DFT results

rhombohedral BiAlO3 (R-3)
functional: HSE06@PBE
calculated electronic band gap: 4.10 eV

tetragonal AlCu (P4/mmm), -2.25% uniaxial strain parallel to [110]
functional: r²SCAN
remark: doubtful: it relaxed to a cell whose proportions differ from the given one's by over 8%
calculated electronic band gap: 0.00 eV
measured: unstrained AlCu (body-centered orthorhombic): band gap = 0 eV (metallic, no gap)

trigonal TiSnS2Se2 (P3m1)
functional: PBE+D3(BJ)
remark: doubtful: the gap is so narrow that the bands may be crossed or inverted
calculated electronic band gap: 0.02 eV

tetragonal AlInSb2 (P-4m2)
functional: LDA
calculated electronic band gap: 0.55 eV

tetragonal FeSe (P4/nmm)
functional: LDA
remark: doubtful
calculated electronic band gap: 0.00 eV

PdCoO2 delafossite, at a pressure of 12 GPa
functional: PBEsol
calculated electronic band gap: 0.00 eV
measured: PdCoO2 (delafossite, R-3m) at ambient pressure: band gap = 0 eV (metallic, no gap)

monoclinic CoPt3GeSi3 (Pm)
functional: LDA
calculated electronic band gap: 0.00 eV

zinc blende BN, -1.5% uniaxial strain parallel to [111]
functional: HSE06
calculated electronic band gap: 5.89 eV
measured: unstrained BN (cubic, F-43m): band gap = 6.4 eV

Al4TeSe2S (P3m1), -0.8% uniaxial strain along [1-100]
functional: HSE06@PBE
calculated electronic band gap: 1.03 eV

MgO, -3% uniaxial strain parallel to [111]
functional: GW (G0W0 from PBE)
calculated electronic band gap: 6.88 eV
measured: unstrained MgO (Fm-3m): band gap = 7.8 eV

MoSTe (P-3m1)
functional: rev-vdW-DF2
calculated electronic band gap: 0.00 eV

CdHgSe2 (P-4m2), +1% biaxial strain in the (001) plane, other dimensions held
functional: revPBE
calculated electronic band gap: 0.00 eV

monoclinic GeSiO4 (C2)
functional: HSE06@PBE
calculated electronic band gap: 6.27 eV

rhombohedral KNbO3 (R3m)
functional: optB88-vdW
calculated electronic band gap: 2.17 eV

Ba2TiHfO6 (Fm-3m)
functional: PBEsol
calculated electronic band gap: 2.38 eV
measured: BaHf0.5Ti0.5O3 (alloy, amorphous): optical gap = 4.6 eV (film, direct allowed transition fit, spectroscopic ellipsometry)

WMo2S4Se2 (P3m1), +2.25% uniaxial strain along [1-100], other dimensions held
functional: GFN1-xTB (tight binding)
remark: doubtful: it relaxed to a cell whose proportions differ from the given one's by over 8%
calculated electronic band gap: 0.25 eV

6H-SiC (P63mc), +5.4% shear strain between [11-20] and [0001]
functional: PBE+D3
calculated electronic band gap: 1.78 eV
measured: unstrained SiC (6H, P63mc): band gap = 2.86 eV (298 K, indirect)

orthorhombic PbSi3C2Ge2 (Cmm2), -3% uniaxial deformation along [001], cell otherwise fixed
functional: revPBE
calculated electronic band gap: 0.00 eV

HT-LiCoO2, biaxial ε_∥ = +2%, (0001) plane
functional: HSE06
calculated electronic band gap: 4.03 eV

BaPbRu2O6 (P4/nbm)
functional: HSE06
calculated electronic band gap: 0.00 eV

tetragonal KMnF3 (P4/mmm)
functional: LDA (VWN)
calculated electronic band gap: 1.07 eV

NaO3F (P213)
functional: revPBE
calculated electronic band gap: 2.72 eV

trigonal InGaP2 (P3m1), biaxial ε_∥ = -4.5%, (0001) plane
functional: r²SCAN
calculated electronic band gap: 1.07 eV
measured: unstrained Ga0.5In0.5P (alloy, F-43m): band gap = 1.9 eV (298 K, direct, random alloy (disordered Ga/In))

CdS (P63mc)
functional: PBEsol
calculated electronic band gap: 0.90 eV
measured: CdS (phase not stated): band gap = 2.4 eV (bulk macrocrystals)